Simulation summary

B2NP (Ima2, no. 46) | DFT-PBE | hole effective mass mh* harmonically averaged over directions 0.308 mₑ | total energy with respect to the R3m-ordered phase -13.23 meV atom⁻¹
fcc Cu, ε_biax = +2% in the (001) plane | GFN1-xTB (tight binding) | atomic volume 14.1 Å^3/atom; vs lab value: unstrained Cu (Fm-3m): volume = 11.81 Å³/atom (diffraction)
gray Se | HSE06@PBE | theoretical VBM–CBM gap 1.68 eV; vs lab value: band gap = 1.8 eV (0 K)
Fe-Co-Ni compound FeCo2Ni (P4mm, no. 99) | WC (remark: doubtful: it includes the strain energy of another functional's geometry) | enthalpy of formation 0.00 eV/atom
HfN (hafnium nitride) (Fm-3m, no. 225), at the lattice parameters of NbN | DFT-PBEsol | density of states within about 0.2 eV of the Fermi energy 0.274 states/eV per atom | mean Fermi speed 11.74 10⁵ m/s
HfGeSi2O8 (P3m1, no. 156), 1.5 GPa | DFT-r2SCAN | atomic volume 20.4 Å^3/atom
In2TeS (Ima2), +1% uniaxial strain along [100] | DFT-r2SCAN | unit cell dimension a 6.920 Å | b lattice parameter 8.348 Å | c 8.305 Å | crystallographic density Dx 5.390 g/cc | mean nearest-neighbour (NN) spacing 2.822 Å | shortest S–neighbor distance in the first coordination shell 2.501 Å
SiVP3 (Pnma, no. 62) | DFT-PBE | net spin moment 0.40 μ_B/atom
IrNi3Si4 (iridium nickel silicide) (Pm, no. 6), +1.5% equibiaxial strain in (010), other strain components zero | rSCAN | density of states within about 0.2 eV of the Fermi energy 0.259 states/eV per atom
InAlNSb (P3m1, no. 156), uniaxially strained by +2% along [0001] | r2SCAN+SOC | density of states within about 0.2 eV of the Fermi energy 0.185 states/eV per atom | uniaxial stress (tension positive) 2.559 GPa
TiNb2N3 (C2/m) | DFT-PBEsol | shortest Ti–neighbor distance in the first coordination shell 2.096 Å | distance from titanium to the furthest atom in its first coordination sphere 2.131 Å
Ba3Ge2 (barium germanide) (P43212, no. 96) | PET-OMAD-S (machine-learned potential) | lowest optical phonon frequency at Γ (imaginary shown as negative) 30.36 cm⁻¹
ordered Sn0.125Si0.875 (P21/m, no. 11), uniaxially strained by +1.6% along [001] | DFT (LDA) | density of states within about 0.4 eV of the Fermi energy 0.132 states/eV per atom | strain energy 2.117 meV atom⁻¹ | uniaxial stress (tension positive) 2.027 GPa
In3GaP3As (Amm2, no. 38) | PET-OMAD-S (machine-learned potential) | enthalpy of formation -0.23 eV/atom
BaBeTe2 (P3m1) | PET-OMat-S+D3(BJ) (machine-learned potential) | enthalpy of formation -0.55 eV/atom
CoCdSn4 (I4/mcm) | DFT-PBE | unit cell dimension a 6.800 Å | c 11.95 Å
ZrWN2 (P-6m2) | DFT-PBE (remark: doubtful: it includes the strain energy of another functional's geometry) | enthalpy of formation -0.94 eV/atom
In6N5P (P3m1) | DFT-PBEsol | enthalpy of formation 0.05 eV/atom
SnGeSi2O8 (Imm2, no. 44) | optB88-vdW | atomic volume 9.6 Å^3/atom
Ti8CN7 (Cmmm, no. 65), ε_biax = +3% in the (001) plane | PW91 | density of states within about 0.4 eV of the Fermi energy 0.429 states/eV per atom
TlGeI3 (R3m, no. 160), uniaxially strained by +1.6% along [0001] | DFT-r2SCAN | atomic volume 44.2 Å^3/atom
rock-salt GeSe | DFT (LDA) | atomic volume 21.0 Å^3/atom; vs lab value: GeSe (Pnma): volume = 22.57 Å³/atom (diffraction)
PbZnS2 (lead zinc sulfide) (P-6m2, no. 187) | DFT (LDA) (remark: doubtful: it includes the strain energy of another functional's geometry) | enthalpy of formation -0.46 eV/atom
ordered TaSi0.5Ge0.5 (Pmm2, no. 25), uniaxially strained by +1% along [010] | WC | density of states within about 0.2 eV of the Fermi energy 0.357 states/eV per atom | mean Fermi speed 7.062 10⁵ m/s
Ti2Pt2GeSi (Pmn21, no. 31), uniaxially strained by -1% along [010] | MACE-MPA-0 (machine-learned potential) | atomic volume 15.4 Å^3/atom
CsSnClI2 (Pmmm, no. 47), uniaxially strained by -1% along [010] | GW (G0W0 from PBE) | theoretical VBM–CBM gap 2.61 eV
Ti3Nb3Al2C4 (titanium niobium aluminum carbide) (P-3m1, no. 164) | rSCAN (remark: doubtful: it includes the strain energy of another functional's geometry) | enthalpy of formation -0.84 eV/atom
Ti-W-Al compound Ti2WAl5 (Pmm2, no. 25), ε_biax = -2% in the (001) plane | DFT-PBEsol | density of states within about 0.2 eV of the Fermi energy 0.597 states/eV per atom | strain energy 7.648 meV atom⁻¹ | half-trace of the in-plane stress tensor (compression negative) -4.078 GPa
BaTiO3 (barium titanium oxide) (Pm-3m, no. 221), at the lattice parameters of PbTiO3 | DFT-PBEsol | mean nearest-neighbour (NN) spacing 2.124 Å | ⟨d⟩ from the Ba site to its 12 NNs 2.774 Å
Sb2Te3 (R-3m) | PET-MAD-S 1.6+D3(BJ) (machine-learned potential) | elastic constant C44 21.26 GPa
orthorhombic NiSi (Pnma, no. 62) | MACE-MPA-0 (machine-learned potential) | total energy with respect to the P213 structure -53.20 meV atom⁻¹
KNbSe2 (potassium niobium selenide) (P63/mmc, no. 194), -3% equibiaxial strain in (0001), other strain components zero | PET-OMAD-S (machine-learned potential) (remark: without LO-TO splitting) | ω_max(Γ) 317 cm⁻¹